Simulation summary

Formula, Space group, Case, experimental value, Method, Remark, Result
Li₆SiWSe₈, #111, -, -, PET-OMAD-S (machine-learned potential), without LO-TO splitting, highest Γ-point phonon frequency 451 cm-1
ordered Ge₁.₅Si₁.₅N₄, #146, -3.6% uniaxial strain parallel to [0001], -, PBEsol+D3(BJ), doubtful, direction-averaged hole mass m_h (harmonic mean) 1.250 mₑ
ordered Hf₀.₅Ti₀.₅N, #59, -1.5% isotropic strain within the (001) plane, -, PBE, -, a-axis length 3.078 angstrom; length of lattice vector b 4.348 angstrom; unit-cell edge length c 6.288 angstrom; mass per unit volume 10.04 g/cm^3; mean nearest-neighbour (NN) spacing 2.150 angstrom; shortest center-to-vertex distance in the Hf coordination polyhedron 2.175 angstrom
Mn₂ZnAl, #123, +0.8% uniaxial strain parallel to [001], -, PBEsol, -, a-axis length 2.699 angstrom; unit-cell edge length c 7.029 angstrom; mass per unit volume 6.558 g/cm^3; mean nearest-neighbour (NN) spacing 2.594 angstrom; shortest center-to-vertex distance in the Mn coordination polyhedron 2.593 angstrom; maximum first-shell bond length around manganese 2.699 angstrom
ordered Zr₀.₇₅Hf₀.₂₅O₂, #123, P = 6 GPa, -, PET-OMAD-S+D3(BJ) (machine-learned potential), -, average volume per atom 10 Å³ per atom
calcium nitride hydride (Ca₂NH), #164, +1.5% shear deformation between [112̄0] and [11̄00], -, PW91, without LO-TO splitting, highest Γ-point phonon frequency 757 cm-1
double perovskite Ba₂CoMoO₆, -, -, -, SevenNet-0 (machine-learned potential), not the ground state; without LO-TO splitting, highest Γ-point phonon frequency 734 cm-1
Nb₂Cr₂CN, #99, -, -, SCAN, -, DOS within ~0.2 eV of E_F 0.400 states/eV per atom
ZrMoO₅, #6, -, -, LDA, -, enthalpy of formation -2.8 eV atom⁻¹
nickel selenide (NiSe), #131, "+3% [001] uniaxial strain, lateral dimensions fixed", -, PBEsol, -, average Fermi velocity 1.821 10⁵ m/s; strain-induced change in total energy 9.613 meV/atom; uniaxial tensile stress (negative in compression) 5.300 GPa
Sr₂NiTeO₆, #87, "+1% [001] uniaxial strain, lateral dimensions fixed", -, PBE, not the ground state, maximum site-projected spin moment 1.550 μB; strain-induced change in total energy 0.739 meV/atom; uniaxial tensile stress (negative in compression) 1.794 GPa
Pb₇Bi₄Se₁₃, #12, -1% uniaxial strain parallel to [100], -, LDA, -, direction-averaged hole mass m_h (harmonic mean) 0.788 mₑ; strain-induced change in total energy 0.396 meV/atom; uniaxial tensile stress (negative in compression) -0.456 GPa
Tl₃AsS₃, #160, +4.5% shear deformation between [0001] and [112̄0], -, PBEsol, -, lowest ω_opt(Γ) (< 0 if imaginary) 24.48 cm-1
La₂AsO₂, #139, -, -, PBEsol, -, average volume per atom 21 Å³ per atom
KLaZr₂O₆, #123, -, -, MACE-MPA-0 (machine-learned potential), -, elastic stiffness c44 61.68 GPa; ν_H 0.292; isotropic aggregate V_P 7.196 km/s; transverse elastic wave velocity in the polycrystal 3.902 km/s; elastic-constant Debye temperature T_D 531.1 K
Ti6TaVC4, Cm, at 9 GPa, -, LDA, -, calculated band gap E_g 0.0 eV
ordered Ga₀.₂Al₀.₈P₀.₂As₀.₈, #160, "(0001) in-plane biaxial strain of +2%, no out-of-plane cell relaxation", -, HSEsol, -, calculated min. direct gap 1.739 eV
SnCdSi₂O₆, #15, -, -, r2SCAN, -, electron band mass 1.67 mₑ
Li₃Ge, #225, with the lattice vectors of In₃Ge, -, PBEsol, -, mean nearest-neighbour (NN) spacing 3.132 angstrom; average Li-site bond length (8 nearest neighbors) 3.132 angstrom
wurtzite magnesium telluride, -, -, "band gap 3.49 eV (β, wurtzite, direct)", HSE06@PBE, -, calculated band gap E_g 3.3 eV
GeSi2O6, C2, +1% biaxial strain in the (001) plane, -, PBE, -, strain-induced change in total energy 0.436 meV/atom; average in-plane stress (tensile positive) 0.777 GPa
FeNiB₂, #119, -3% isotropic strain within the (110) plane, -, PBEsol, -, net magnetic moment μ 0.2 μ_B/atom
chalcopyrite MgSiAs2, I-42d, -, -, r2SCAN+D3(BJ), -, elastic stiffness c13 57.24 GPa; elastic stiffness c33 78.03 GPa; elastic stiffness c44 48.38 GPa; ν_H 0.296; isotropic aggregate V_P 5.532 km/s; transverse elastic wave velocity in the polycrystal 2.976 km/s
rock-salt vanadium nitride, -, -, volume 8.79 Å³/atom (diffraction), LDA, -, average volume per atom 8 Å³ per atom